Computed values

With PET-OMAD-S (machine-learned potential), we obtain for trigonal Si₂CGe (#156) (+2% (101̄0) biaxial strain) an atomic volume of 15.3 Å³ per atom.
With SCAN, we obtain for In2Ga3N5 (R3m) (+1% biaxial strain in the (0001) plane) a theoretical E_g (direct) of 0.463 eV. As measured, In2Ga3N5 (alloy, P63mc) has a band gap of 2.05 eV (film, optical transmission).
With r2SCAN, we obtain for MgZrO3 (Cm) (-3.6% biaxial strain in the (001) plane) an a-axis length of 14.53 Å, a lattice parameter b of 3.095 Å, a length of lattice vector c of 7.906 Å, a ρ_calc of 4.698 g/cm^3, a mean NN distance of 2.006 Å and a d_min(Zr–first shell) of 1.975 Å.
Calculations on B-vanadium pentoxide with PBE yield a theoretical energy gap of 1.30 eV. Experiment gives V2O5 (Pmmn) a band gap of 2.34 eV.
Calculations on cubic strontium zirconate (#221) (at 5 GPa) with PBE0@PBE yield a theoretical energy gap of 5.95 eV.
With r2SCAN, we obtain for a 2D form of WMo₃O₁₂ (remark: doubtful) an electron affinity χ of 7.99 eV.
With PET-OMAD-S (machine-learned potential), we obtain for hexagonal aluminum diboride (#191) a min. optical phonon freq. at Γ (imag. as negative) of 295.4 cm⁻¹.
With LDA, we obtain for tetragonal PbCdH₄ (#123) an E_f of 0.38 eV per atom.
With vdW-DF, we obtain for tetragonal HfZrS₄ (#115) (same cell size and shape as HfTiS₄) a theoretical energy gap of 0.83 eV.
Calculations on B2 PdCu with AM05 yield an average Fermi velocity of 3.790 10⁵ m/s, a G_Hill of 53.40 GPa, an E_VRH of 146.0 GPa, a c11 of 205.6 GPa, a c12 of 170.9 GPa and a c44 of 108.2 GPa.
With r2SCAN, we obtain for orthorhombic MgS₃ (#25) (remark: doubtful: it includes the strain energy of another functional's geometry) an E_f of -0.52 eV per atom.
With MACE-MPA-0 (machine-learned potential), we obtain for V3Sb2 (R-3m) (+1% biaxial strain in the (0001) plane) an atomic volume of 18.1 Å³ per atom.
Calculations on trigonal GeBi₃SbTe₇ (#156) (+3% (0001) biaxial strain, out-of-plane dimension fixed) with rev-vdW-DF2 yield a strain energy per atom of 14.80 meV per atom and a mean in-plane normal stress in the tension-positive convention of 2.401 GPa.
Calculations on monoclinic Zr₂TiSSe₅ (#8) (at 1 GPa) with r2SCAN+D3(BJ) yield an a-axis length of 13.55 Å, a lattice parameter b of 3.673 Å, a length of lattice vector c of 8.693 Å, a ρ_calc of 5.228 g/cm^3, a mean NN distance of 2.570 Å and a d_min(Se–first shell) of 2.569 Å.
Calculations on rhombohedral perovskite BiAlO₃ (+1.2% strain applied along the [0001] axis) with PET-MAD-S 1.6 (machine-learned potential) yield a strain energy per atom of 1.136 meV per atom and a uniaxial stress (tension positive) of 2.731 GPa.
With r2SCAN, we obtain for CuZr (Cmcm) (+3% biaxial strain in the (100) plane, other dimensions held) a mean NN distance of 2.700 Å, a d_min(Cu–first shell) of 2.595 Å and a maximum first-shell bond length around copper of 3.236 Å.
Calculations on hexagonal boron phosphide (#186) (at 10 GPa) with PBE (remark: without LO-TO splitting) yield a highest phonon wavenumber at q = 0 (without LO–TO splitting) of 842 cm⁻¹. When BP (zinc blende, F-43m) at ambient pressure is measured, the highest zone-centre phonon is 794 cm⁻¹ (300 K, Raman scattering).
Calculations on tetragonal MgN₂ (#139) with r2SCAN yield a theoretical energy gap of 0.00 eV.
Calculations on Cs4HfZrI12 (R-3m) with PBEsol yield a c33 of 21.35 GPa, a c44 of 5.30 GPa, a ν_VRH of 0.269, a polycrystalline P-wave velocity of 1.943 km/s, a v_t (polycrystal) of 1.092 km/s and an elastic Debye temperature θ_D of 103.6 K.
With MACE-MPA-0 (machine-learned potential), we obtain for hexagonal Cs₂Zn₃N₂Se (#191) an atomic volume of 29.9 Å³ per atom.
Calculations on orthorhombic VMn₂BAs (#63) with PBE yield a maximum site-projected spin moment of 2.240 μB.
Calculations on trigonal TiPBr (#156) with MACE-MPA-0+D3(BJ) (machine-learned potential) yield a bulk elastic modulus of 35 GPa.
Calculations on a 2D form of gallium telluride (biaxially strained in plane by +1%) with rSCAN yield a theoretical energy gap of 1.77 eV.
Calculations on cubic Cd₃GaN (#221) with RPBE yield an atomic volume of 20.9 Å³ per atom.
Calculations on TiNbN2 (P4/mmm) with rVV10 yield an atomic volume of 10.5 Å³ per atom.
Calculations on ZrNiSi2 (Pmn21) (-0.8% biaxial strain in the (001) plane) with r2SCAN yield a N(E) within ~0.2 eV of E_F of 0.272 states/eV per atom.
With SCAN, we obtain for hexagonal Y166 (#191) (+2.4% strain applied along the [0001] axis) a magnetization M of 1.43 μB/atom.
With LDA, we obtain for orthorhombic Bi₂FeAlO₆ (#25) (+2% (001) biaxial strain) (remark: not the ground state) a maximum site-projected spin moment of 4.063 μB.
With PBE, we obtain for cubic scandium arsenide (#225) (at 16 GPa) a theoretical energy gap of 0.00 eV.
Calculations on stannite-type CZTSe with PBE yield a min. optical phonon freq. at Γ (imag. as negative) of 56.98 cm⁻¹.
Calculations on trigonal NiCuAl₃ (#156) (at 5 GPa) with PBEsol yield a N(E) within ~0.2 eV of E_F of 0.194 states/eV per atom.
With PBEsol, we obtain for W2RuFe3 (Ama2) (+1% biaxial strain in the (010) plane) (remark: doubtful) a magnetization M of 0.36 μB/atom.